First-principles data

γ-CrHO2 (Cmc21); r²SCAN+rVV10; volume: 8.7 A^3/atom; vs experiment: CrHO2 (Pmn21): volume 7.82 Å³/atom (diffraction)
FeO2 (Ima2); r2SCAN meta-GGA; largest principal effective mass of holes: 5.611 m0; energy separation to the next band at the valence band maximum: 0.61 eV
F2KNSr2 (P-3m1); r²SCAN, of the electrons alone; double refraction: 0.206; index of refraction: 1.851
NaSr4 (P63/mmc); r²SCAN+rVV10; mass density: 2.34 g/cm3; atomization energy per atom: 1.75 eV per atom
MgPb2Y2Zn (Immm), ISPIN = 1; r2SCAN meta-GGA; volume: 25.3 A^3/atom
BrIPb (Pnma); HSE06 hybrid DFT; calculated Eg (direct): 3.66 eV
Ba2KOSb (P4/mmm); r²SCAN+rVV10; largest principal effective mass of holes: 0.39 m0; energy separation to the next band at the valence band maximum: 0.00 eV; closest approach in energy of the next band to the lowest conduction band in the vicinity of the CBM: 0.70 eV; minimum VB1–VB2 splitting over states near the VBM: 0.00 eV; abs(Ec↑ − Ec↓): 0.00 eV; energy separation between the VBM and the opposite-spin valence band edge: 0.00 eV
Cu2CdO2 (I41/amd); a calculation of effective masses (r²SCAN on HSE06's structure, without spin-orbit coupling); mean hole effective mass mh*: 3.77 m0; electron density-of-states effective mass: 0.96 m0; electron effective mass in the lightest direction: 0.50 m0; maximum directional electron effective mass: 1.30 m0; energy separation to the next conduction band at the CBM: 1.05 eV; valence-band DOS effective mass: 5.03 m0
ScHf2Os3Si3 (Amm2); r²SCAN+rVV10; transport spin polarization (negative if minority spins dominate): 0.0 %; vF (rms): 6.15 10⁵ m/s; smallest principal plasma frequency: 1.62 eV; ρλ product: 19.6 10⁻¹⁶ Ω m²; product of bulk resistivity and mean free path along the most favourable axis: 7.7 10⁻¹⁶ Ω m²; highest ρλ among the transport axes: 93.9 10⁻¹⁶ Ω m²
B2BeO6Th (P21); HSE06 hybrid DFT; calculated Eg (direct): 6.47 eV
BaSn2 (P-3m1); r2SCAN meta-GGA; volume: 35.9 A^3/atom; vs experiment: volume 34.65 Å³/atom (293 K, diffraction)
Hf2Se3S3 (Pm); HSE06 with spin-orbit coupling; minimum direct gap minus fundamental gap from HSE06 with spin-orbit coupling: 0.18 eV; SOC-induced band gap narrowing (HSE06): 0.05 eV
AsGa2H3P2SeZn (Cmc21); HSE06 hybrid DFT; volume: 18.5 A^3/atom
Cs3H3S2 (P4/mmm); r²SCAN+rVV10; calculated band-gap energy: 3.30 eV
zinc-blende MgS; HSE06 hybrid DFT; calculated Eg (direct): 4.53 eV
Li2Cd3SiSb4 (I-42m); r²SCAN with independent particles and r²SCAN's gap; high-frequency dielectric constant ε∞ in the independent-particle approximation: 13.89; spread of the absorption onset energy E_onset between polarisations: 0.07 eV